Calculated properties

[LAK] GeBiSbTe4 [R3m, rhombohedral], two-dimensional crystal, N = 2 layers (remark: doubtful): EA = 4.01 eV
[RPBE] TiZrHfSe6 [R3, rhombohedral], two-dimensional crystal, layer count 1: EA = 5.12 eV
[HSEsol] rock salt PbTe(001) [Fm-3m, cubic], film thickness 9.7 Å: EA = 3.68 eV; vs expt.: PbTe (Fm-3m): electron affinity = 4.7 eV
[LDA] NaLaCd4P4 [P2/m], (100) surface, 21.0 Å film: EA = 3.80 eV
[HSE06@PBE] ordered In0.25Ga0.75Se [Cm, monoclinic], two-dimensional crystal, N = 2 layers (remark: doubtful): EA = 3.89 eV
[HSE06+D3(BJ)] wurtzite LiCl(11-20), film thickness 11.8 Å: EA = 1.43 eV
[r²SCAN] alumotantite (TaAlO4), (010) face, film thickness 11.3 Å: EA = 3.48 eV
[optB88-vdW] ordered Hf0.5Ti0.5O2(100) [I-4m2, tetragonal], film thickness 3.9 Å: EA = 3.81 eV
[r²SCAN] Zn3CdMgS5(11-20) [R3m, rhombohedral], film thickness 5.8 Å: EA = 3.17 eV
[LDA] B2 CsCl(110), film thickness 8.6 Å: EA = 1.25 eV
[GGA-PBEsol] InAl3N4 [Cm], (010) surface, 8.0 Å film: EA = 3.86 eV
[r2SCAN+D3(BJ)] InGaSSe [R3m], sheet, 1 layer (remark: doubtful): EA = 4.32 eV
[GGA-PBEsol] anatase (TiO2), (110) face, film thickness 6.7 Å: EA = 4.33 eV; vs expt.: TiO2 (anatase, I41/amd): electron affinity = 3.9 eV
[PW91] PtS2, two-dimensional crystal: EA = 4.68 eV
[revTPSS] ordered Ge0.5Si0.5O2(110) [C222_1, orthorhombic], film thickness 15.2 Å: EA = 4.16 eV
[HSE06@PBE] orthorhombic GeSe, two-dimensional crystal, N = 3 layers: EA = 3.40 eV; vs expt.: GeSe (Pnma): electron affinity = 4.27 eV (ionisation energy less the band gap)
[rVV10] Ga2AlSb3 [Imm2], (100) surface, 6.5 Å film: EA = 4.71 eV
[LDA] Al2GaIn2As5(11-20) [R3m, rhombohedral], film thickness 8.4 Å: EA = 4.08 eV
[GGA-PBE] SnPbSTe(11-20) [R3m, rhombohedral], film thickness 6.6 Å: EA = 3.99 eV
[HSE06@PBE] α-Ga2O3 [R-3c], (0001) surface, 13.4 Å film: EA = 3.70 eV; vs expt.: Ga2O3 (C2/m): electron affinity = 4 eV
[WC] Mo3SeS5, two-dimensional crystal (remark: doubtful): EA = 4.39 eV
[HSE] WSSe [P-3m1, trigonal], two-dimensional crystal, layer count 1 (remark: doubtful): EA = 3.77 eV
[GGA-PBE] Ga3PAs2 [P3m1], (11-20) surface, 7.9 Å film: EA = 3.87 eV
[HSE06@PBE] WMoS2Se2 [Cm], sheet, 2 layers (remark: doubtful): EA = 3.70 eV
[GGA-PBEsol] SrRbCO3F, (11-20)-oriented slab, roughly 8 angstroms thick: EA = 1.69 eV
[GGA-PBEsol] ordered GaAs0.8Sb0.2(010) [Cm, monoclinic], film thickness 6.1 Å: EA = 4.83 eV
[LDA] GeS, sheet: EA = 3.91 eV
[r²SCAN] sinoite (Si2N2O), (110) face, film thickness 9.4 Å: EA = 2.69 eV
[GGA-PBEsol] BaSrF4 [P4/nmm], (100) surface, 6.3 Å film: EA = 0.88 eV
[r2SCAN+D3(BJ)] Sn2S3Se [Pmn21], sheet, 1 layer (remark: doubtful): EA = 5.18 eV
[vdW-DF-cx] ZrO2 [P42/nmc], (100) surface, 7.2 Å film: EA = 2.53 eV; vs expt.: ZrO2 (phase not stated): electron affinity = 2.07 eV
[GGA-PBE] Cd3Se2Te [P3m1], (11-20) surface, 4.5 Å film: EA = 3.75 eV